{"compound": "SnBiSb2", "space_group": "R-3m", "method": "r2SCAN+rVV10", "cell volume per atom [Å³/atom]": 29.9}
{"compound": "Cs1 P2 Se6 Y1", "space_group": "P312", "method": "r2SCAN+rVV10", "cell volume per atom [Å³/atom]": 34.9}
{"compound": "Ca1 Co2 O8 Sb2", "space_group": "Cmce", "method": "r2SCAN+U", "cell volume per atom [Å³/atom]": 13.1}
{"compound": "Be2 C5 Ti4", "space_group": "P-3m1", "method": "r²SCAN", "cell volume per atom [Å³/atom]": 9.2}
{"compound": "IrPSe", "space_group": "Pca21", "method": "r2SCAN+rVV10", "cell volume per atom [Å³/atom]": 16.4}
{"compound": "BaSeO3", "space_group": "Cc", "method": "r²SCAN", "cell volume per atom [Å³/atom]": 16.8}
{"compound": "Hf1 N2 Y1", "space_group": "Fd-3m", "method": "r²SCAN", "cell volume per atom [Å³/atom]": 12.8}
{"compound": "In2 Pd1 Rh1", "space_group": "Fm-3m", "method": "r2SCAN+rVV10", "cell volume per atom [Å³/atom]": 16.7}
{"compound": "Br6 Na1 Sc1 Sr1", "space_group": "P-31c", "method": "HSE06", "cell volume per atom [Å³/atom]": 32.8}
{"compound": "ScSbS3", "space_group": "Pnma", "method": "r2SCAN+rVV10", "cell volume per atom [Å³/atom]": 27.2}
{"compound": "Ru1 Te1 Ti1", "space_group": "F-43m", "method": "r²SCAN", "cell volume per atom [Å³/atom]": 18.9}
{"compound": "Ba4 P4 Sn1", "space_group": "P-43n", "method": "r2SCAN+rVV10", "cell volume per atom [Å³/atom]": 32.8}
{"compound": "O6 Sb1 Sc1 Ti1", "space_group": "P312", "method": "r²SCAN", "cell volume per atom [Å³/atom]": 11.4}
{"compound": "B6 Na1 Si1", "space_group": "Cmce", "method": "r²SCAN", "cell volume per atom [Å³/atom]": 9.3}
{"compound": "Pd2I3Br", "space_group": "P-4", "method": "r²SCAN", "cell volume per atom [Å³/atom]": 32.6}
{"compound": "Na2Li2SrBi2", "space_group": "R-3m", "method": "r2SCAN+rVV10", "cell volume per atom [Å³/atom]": 27.7}
{"compound": "Au1 Bi2 O7 Pt1", "space_group": "Imma", "method": "r²SCAN", "cell volume per atom [Å³/atom]": 13.2}
{"compound": "H1 Na1", "space_group": "F-43m", "measured": "H1 Na1 (Fm-3m): volume 14.53 Å³/atom (diffraction)", "method": "r²SCAN", "cell volume per atom [Å³/atom]": 17.5}
{"compound": "Al2 O5 Ti1", "space_group": "C2/m", "method": "r²SCAN", "cell volume per atom [Å³/atom]": 10.2}
{"compound": "Sb2 Zn1", "space_group": "P41212", "method": "r2SCAN+rVV10", "cell volume per atom [Å³/atom]": 30.6}
{"compound": "La1 O1 Sc1 Si1", "space_group": "P4/nmm", "method": "r²SCAN", "cell volume per atom [Å³/atom]": 21.8}
{"compound": "As2 Hg1 Mo1 Se2", "space_group": "P3m1", "method": "r2SCAN+rVV10", "cell volume per atom [Å³/atom]": 23.3}
{"compound": "Be5 Si3 Ti4", "space_group": "Pmn21", "method": "r²SCAN", "cell volume per atom [Å³/atom]": 12.0}
{"compound": "Zr3Nb2WC6", "space_group": "C2/m", "method": "r²SCAN", "cell volume per atom [Å³/atom]": 11.9}
{"compound": "Cl2 Cu2 S2 Si1 Zn2", "space_group": "I-4m2", "method": "HSE06", "cell volume per atom [Å³/atom]": 20.6}
{"compound": "Ag2 Ga1 In1 Se2 Te2", "space_group": "Pc", "method": "r²SCAN", "cell volume per atom [Å³/atom]": 29.4}
{"compound": "As3 Ga2 I5 Zn4", "space_group": "Pmm2", "method": "r²SCAN", "cell volume per atom [Å³/atom]": 29.5}
{"compound": "Sc2Mo3GeB2", "space_group": "I4cm", "method": "r²SCAN", "cell volume per atom [Å³/atom]": 14.2}
{"compound": "C2 Se1 Ti3", "space_group": "P-3m1", "method": "GGA-PBEsol", "cell volume per atom [Å³/atom]": 12.1}
{"compound": "Al1 Fe1", "space_group": "P213", "measured": "Al1 Fe1 (Pm-3m): volume 12.32 Å³/atom (diffraction)", "method": "revTPSS", "cell volume per atom [Å³/atom]": 12.5}
{"compound": "Mg3Ni2Mn3O8", "space_group": "R-3m", "method": "r2SCAN+U", "cell volume per atom [Å³/atom]": 9.9}
{"compound": "HfMoTc2", "space_group": "Fm-3m", "method": "r²SCAN", "cell volume per atom [Å³/atom]": 15.9}